{"formula": "rhombohedral B4Ga3LaO12", "sg": "No. 155", "case": "conduction-band electrons", "xc": "r2SCAN + SOC", "thermoelectric power at 900 K and a carrier density of 1e+18 cm⁻³ [μV/K]": -762, "thermoelectric power at 900 K and a carrier density of 1e+19 cm⁻³ [μV/K]": -564, "thermoelectric power at 900 K and a carrier density of 1e+20 cm⁻³ [μV/K]": -366, "thermoelectric power at 900 K and a carrier density of 1e+21 cm⁻³ [μV/K]": -170}
{"formula": "(HNO3)(XeF2)", "sg": "Pnma", "xc": "r2SCAN+rVV10", "ω_max [cm^-1]": 3312, "arithmetic mean of the phonon frequencies [cm^-1]": 587, "ΘD from the first moment of the phonon DOS [K]": 1126, "width of the largest phonon bandgap [cm^-1]": 1541, "energy of zero-point lattice vibrations [meV per atom]": 109.1, "gravimetric heat capacity at constant volume (298 K) [J g⁻¹ K⁻¹]": 0.565}
{"formula": "C12H14O16Zn3", "sg": "P-1", "case": "electrons", "xc": "HSE06 + SOC", "remark": "The electrons are so heavy that they may hop rather than move in bands, which the calculation assumes", "thermoelectric power at 600 K and a carrier density of 1e+18 cm⁻³ [μV/K]": -771, "thermoelectric power at 600 K and a carrier density of 1e+19 cm⁻³ [μV/K]": -572, "thermoelectric power at 600 K and a carrier density of 1e+20 cm⁻³ [μV/K]": -373, "thermoelectric power at 600 K and a carrier density of 1e+21 cm⁻³ [μV/K]": -172}
{"formula": "tetragonal AlCuMg30O32", "sg": "No. 123", "case": "at 600 K", "xc": "r2SCAN", "size of cubic forces relative to harmonic forces in per cent for classical thermal motion": 17, "% of heat-carrying phonon scattering from 4ph processes": 12}
{"formula": "epsilon-Fe2N-type tungsten hemicarbide", "xc": "r2SCAN", "ħω_p,a [eV]": 5.0, "plasma frequency ωp along c [eV]": 5.1}
{"formula": "orthorhombic Al2As2Ga2O9", "sg": "No. 55", "case": "at 300 K", "xc": "r2SCAN", "cutoff frequency for 50% of the phonon heat transport in 100 nm grains [cm^-1]": 75, "cutoff frequency for 90% of the phonon heat transport in 100 nm grains [cm^-1]": 435}
{"formula": "tetragonal ordered SrSe0.25S0.75", "sg": "No. 123", "case": "at 600 K", "xc": "r2SCAN+rVV10", "50% quantile of the κL-weighted phonon frequency distribution [cm^-1]": 59, "90% quantile of the κL-weighted phonon frequency distribution [cm^-1]": 128}
{"formula": "tetragonal AlGaMgO4", "sg": "No. 91", "xc": "r2SCAN", "O c-axis RMS displacement at 298 K [Å]": 0.063, "root-mean-square displacement of oxygen perpendicular to the c axis at 298 K [Å]": 0.063}
{"formula": "orthorhombic bismuth metasilicate", "sg": "No. 36", "xc": "r2SCAN", "average linear thermal expansion coefficient at 100 K [10⁻⁶/K]": 3.6, "average linear thermal expansion coefficient at 200 K [10⁻⁶/K]": 5.1, "average linear thermal expansion coefficient at 300 K [10⁻⁶/K]": 5.9, "average linear thermal expansion coefficient at 400 K [10⁻⁶/K]": 6.4, "average linear thermal expansion coefficient at 500 K [10⁻⁶/K]": 6.7, "average linear thermal expansion coefficient at 700 K [10⁻⁶/K]": 7.1}
{"formula": "monoclinic BGa3N4", "sg": "No. 8", "case": "conduction-band electrons", "xc": "HSE06 + SOC", "thermoelectric power at 300 K and a carrier density of 1e+18 cm⁻³ [μV/K]": -337, "thermoelectric power at 300 K and a carrier density of 1e+19 cm⁻³ [μV/K]": -155, "thermoelectric power at 300 K and a carrier density of 1e+20 cm⁻³ [μV/K]": -43}
{"formula": "hexagonal Bi2O9Si3", "sg": "No. 176", "case": "at 300 K", "xc": "r2SCAN", "size of cubic forces relative to harmonic forces in per cent for classical thermal motion": 13, "% of heat-carrying phonon scattering from 4ph processes": 13, "tunnelling contribution as a percentage of thermal conductivity": 11}
{"formula": "Ruddlesden–Popper Cr3O10Sr4", "xc": "r2SCAN+U and HSE06", "clamped-ion dielectric permittivity ε(∞)": 5.65, "lattice contribution to the static dielectric constant": 25.1, "optical index n": 2.38, "linear birefringence": 0.137, "sub-gap reflectivity R": 0.166, "electronic contribution to the polarizability [Å³ per formula unit]": 29.4}
{"formula": "orthorhombic Ge2MgSr3", "sg": "No. 72", "case": "at 300 K", "xc": "r2SCAN", "intragranular κ_lat along the a axis (grain size 100 nm) [W/m·K]": 1.2, "κL ∥ b (within one 100 nm grain) [W/m·K]": 1.1, "κL along c in a single 100 nm grain [W/m·K]": 1.3}
{"formula": "tetragonal Sb4Ta5", "sg": "No. 87", "xc": "PBEsol + SOC", "superconducting Tc for a Coulomb pseudopotential of 0.10 [K]": 0.00, "superconducting Tc for a Coulomb pseudopotential of 0.16 [K]": 0.00}
{"formula": "CoNbSn half-Heusler", "xc": "r2SCAN + SOC", "remark": "The undoped crystal's own electrons and holes change the coefficient by 10 μV/K or more up to 10¹⁹ per cm³ at 900 K, and the second set's often at heavier doping and lower temperature too. Those values hang on the gap, and on giving electrons and holes the same relaxation time. HSE06 gives these bands a gap of 1.41 eV", "S (undoped, 600 K) [μV/K]": 111, "S (undoped, 900 K) [μV/K]": 39}
{"formula": "O3-potassium chromite", "case": "at 300 K", "xc": "r2SCAN+U", "cutoff frequency for 50% of the phonon heat transport in 100 nm grains [cm^-1]": 170, "cutoff frequency for 90% of the phonon heat transport in 100 nm grains [cm^-1]": 302}
{"formula": "orthorhombic Ag2GeSTe2", "sg": "No. 36", "case": "holes in the valence band", "xc": "r2SCAN + SOC", "remark": "The undoped crystal's own electrons and holes change the coefficient by 10 μV/K or more up to 10¹⁸ per cm³ at 300 K, up to 10¹⁹ at 600 K and up to 10²⁰ at 900 K, and the second set's often at heavier doping and lower temperature too. Those values, of which some even have their sign reversed, hang on the gap, and on giving electrons and holes the same relaxation time. r2SCAN usually makes a gap too narrow. HSE06 gives these bands a gap of 0.62 eV", "thermoelectric power at 300 K and a carrier density of 1e+18 cm⁻³ [μV/K]": 427, "thermoelectric power at 300 K and a carrier density of 1e+19 cm⁻³ [μV/K]": 348, "thermoelectric power at 300 K and a carrier density of 1e+20 cm⁻³ [μV/K]": 160, "thermoelectric power at 300 K and a carrier density of 1e+21 cm⁻³ [μV/K]": 49}
{"formula": "DyTaO4", "sg": "P2/c", "case": "at 300 K", "xc": "r2SCAN", "intragranular κ_lat along the a axis (grain size 100 nm) [W/m·K]": 5.2, "κL ∥ b (within one 100 nm grain) [W/m·K]": 3.7, "κL along c in a single 100 nm grain [W/m·K]": 5.4}
{"formula": "tetragonal Al21Pt8", "sg": "No. 88", "xc": "r2SCAN", "volume [Å3/atom]": 15}
{"formula": "orthorhombic BIBO", "measured": "BiB3O6 (C2): refractive index = 1.7585 (single crystal, least principal value); BiB3O6 (monoclinic, C2): electronic permittivity = 2.9 (single crystal, along b, 300 K, polarized IR reflectivity)", "xc": "HSE06", "clamped-ion dielectric permittivity ε(∞)": 4.01, "optical index n": 2.00, "linear birefringence": 0.055, "sub-gap reflectivity R": 0.111, "electronic contribution to the polarizability [Å³ per formula unit]": 10.6}
{"formula": "Bi(BF4)3", "sg": "P63/m", "case": "electrons", "xc": "HSE06 + SOC", "remark": "The electrons are so heavy that they may hop rather than move in bands, which the calculation assumes", "thermoelectric power at 300 K and a carrier density of 1e+18 cm⁻³ [μV/K]": -769, "thermoelectric power at 300 K and a carrier density of 1e+19 cm⁻³ [μV/K]": -570, "thermoelectric power at 300 K and a carrier density of 1e+20 cm⁻³ [μV/K]": -372, "thermoelectric power at 300 K and a carrier density of 1e+21 cm⁻³ [μV/K]": -167}
{"formula": "trigonal Ag2BaS2", "sg": "No. 164", "case": "conduction-band electrons", "xc": "HSE06 + SOC", "thermoelectric power at 900 K and a carrier density of 1e+18 cm⁻³ [μV/K]": -447, "thermoelectric power at 900 K and a carrier density of 1e+19 cm⁻³ [μV/K]": -254, "thermoelectric power at 900 K and a carrier density of 1e+20 cm⁻³ [μV/K]": -98}
{"formula": "rhombohedral Fe3B7O13Cl (Fe-Cl boracite)", "sg": "No. 161", "case": "at 600 K", "xc": "r2SCAN+U", "lattice thermal conductivity along the a axis [W/m·K]": 5.0, "lattice thermal conductivity along the b axis [W/m·K]": 5.0, "κL,c [W/m·K]": 5.7}
{"formula": "rhombohedral Ag3S8SnY3", "sg": "No. 166", "xc": "r2SCAN + SOC", "remark": "The undoped crystal's own electrons and holes change the coefficient by 10 μV/K or more up to 10¹⁹ per cm³ at 600 K and up to 10²⁰ at 900 K, and the second set's often at heavier doping and lower temperature too. Those values, of which some even have their sign reversed, hang on the gap, and on giving electrons and holes the same relaxation time. r2SCAN usually makes a gap too narrow. HSE06 gives these bands a gap of 1.05 eV", "Sa (undoped, 300 K) [μV/K]": -288, "Sa (undoped, 600 K) [μV/K]": -168, "Sa (undoped, 900 K) [μV/K]": -131, "Seebeck tensor component Scc at 300 K without doping [μV/K]": 689, "Seebeck tensor component Scc at 600 K without doping [μV/K]": 500, "Seebeck tensor component Scc at 900 K without doping [μV/K]": 428}